Computed values

[PBEsol] elpasolite Cs2LiYCl6 [Fm-3m, cubic]: heat of formation = -2.20 eV/atom
[r²SCAN] BaAgBiTe3 [P21/m, monoclinic]: calculated lowest direct band-gap energy E_dir = 1.018 eV
[MACE-MPA-0 (machine-learned potential)] K2NaNbO4 [I-4, tetragonal]: wavenumber of the lowest-lying optical phonon at the Brillouin zone centre (negative if imaginary) = 90.39 cm⁻¹
[HISS] In4GeBi2S [I-42m, tetragonal]: V/N = 32.2 Å³ per atom
[PBEsol] Ti6C3N2 [C2/m]: V/N = 10.5 Å³ per atom
[HSE06+D3(BJ)] NbOClBr2 [C2, monoclinic] (remark: without LO-TO splitting): ω_max(Γ) = 696 cm⁻¹
[LDA] TaAgPtPd [I-4m2, tetragonal]: V/N = 15.3 Å³ per atom
[GFN1-xTB (tight binding)] WSe3 [Im-3, cubic], (001) plane strained biaxially by -3%: wavenumber of the lowest-lying optical phonon at the Brillouin zone centre (negative if imaginary) = 94.10 cm⁻¹
[PBEsol] wolframite-type GaTaO4, (001) plane strained biaxially by -2.4%: E_strained − E_unstrained = 14.72 meV/atom, mean in-plane stress (negative in compression) = -9.578 GPa
[r2SCAN+D3(BJ)-ATM] Mo2SSe2Te [R3m, rhombohedral], (0001) plane strained biaxially by +2.4% (remark: doubtful: the gap is so narrow that the bands may be crossed or inverted): calculated energy band gap = 0.09 eV
[r2SCAN+rVV10] Ga2Al2BAs5 [R3m, rhombohedral], (10-10) plane strained biaxially by +0.5%: calculated lowest direct band-gap energy E_dir = 0.383 eV
[r²SCAN] Ta2Mn3Si [R-3m, rhombohedral]: calculated energy band gap = 0.00 eV
[rVV10] BaPbI [R-3m, rhombohedral], +1% strain applied along the [11-20] axis: V/N = 44.2 Å³ per atom
[r²SCAN] hexagonal MgB2: (ρλ)_ab = 8.634 10⁻¹⁶ Ω m², c-axis resistivity–mean free path product = 11.04 10⁻¹⁶ Ω m²
[DD-RSH-CAM] Ga2AlN3 [P3m1, trigonal], +3% strain applied along the [0001] axis: calculated lowest direct band-gap energy E_dir = 3.815 eV; vs expt.: Ga2AlN3 (alloy, P63mc): band gap = 4.09 eV (film, photoluminescence peak)
[HSE06] hexagonal PtSn, (0001) plane strained biaxially by -1.5%: V/N = 19.8 Å³ per atom; vs expt.: unstrained PtSn (P63/mmc): volume = 19.81 Å³/atom (diffraction)